- xenotime YPO4 (I41/amd), F-for-O substitution, 1/24 substitution: SevenNet-0+D3(BJ) (machine-learned potential) substitutional energy 1.47 eV
- Al3Ga5As8 (Cm): DFT-r2SCAN mean atomic volume 22.8 A^3/atom
- cubic C (110) (Fd-3m), 18.9 Å layer with hydrogen surface passivation: non-SCC DFTB+LJ (tight binding) theoretical Eg^dir 7.722 eV; vs measured: bulk C (diamond, Fd-3m): smallest direct gap 7.02 eV (single crystal, 295 K, reflectance)
- brucite-type H2CdO2: HSE06@PBE theoretical Eg^dir 3.633 eV
- rhombohedral RbYS2 (11-20) (R-3m), 8.2 Å thick film: DFT-r2SCAN γ_surf 0.66 J/m^2
- monoclinic SiP (C2/m), two-dimensional structure, 2L: rVV10 theoretical Eg 1.34 eV; vs measured: bulk SiP (Cmc21): band gap 1.71 eV
- trigonal Fe2Ni (0001) (P-3m1), 12.1 Å thick film: DFT-PBEsol avg. NN distance rNN 2.372 angstrom, slab thickness between the outermost nuclei 11.10 angstrom, shortest interatomic distance 2.292 angstrom
- GaAlO3 (Cm), neutral O vacancy (next to 1 Al and 3 Ga), 30-atom cell, from the pure elements: DFT-PBEsol formation enthalpy 4.95 eV
- orthorhombic FeCoPt2 (110) (Pmmm), 4.3 Å thick film: DFT-PBEsol vacuum work function 5.29 eV
- rutile-type RhO2 (001), 4.7 Å thick film: DFT-PBE avg. NN distance rNN 1.898 angstrom, slab thickness between the outermost nuclei 3.158 angstrom, shortest interatomic distance 1.875 angstrom
- tetragonal Na4Ag4SeSTe2 (I4mm): PBEsol+D3 highest Γ-point phonon frequency of the simulation cell 211.3 cm-1
- rhombohedral ordered Ga0.5Al1.5O3 (R3), neutral Al antisite on the Ga site, simulation box of 40 atoms: HSE06@PBE theoretical maximum gap around the Fermi energy 6.484 eV, theoretical highest occupied to lowest unoccupied eigenvalue gap 6.484 eV; vs measured: Ga0.5Al1.5O3 (alloy, R-3c): band gap 7.88 eV (film, XPS energy-loss onset)
- Cu2GaBSe4 (I-4), neutral Se interstitial, 32-atom cell, from the pure elements: DFT-PBEsol formation enthalpy 2.48 eV
- CuAu-ordered Ga2AsP (P-4m2): GFN1-xTB (tight binding) mean atomic volume 23.2 A^3/atom
- orthorhombic ordered WSe1.5Te0.5 (Pmn21): PBE+D3(BJ) unit cell dimension a 3.328 angstrom, b lattice parameter 13.13 angstrom, unit-cell edge length c 5.752 angstrom
- trigonal ordered In0.5Ga0.5N (11-20) (P3m1), 10.1 Å thick film: HSE06@PBE theoretical Eg^dir 1.654 eV; vs measured: In0.5Ga0.5N (alloy, wurtzite, P63mc): band gap 1.75 eV (film, 295 K, optical absorption)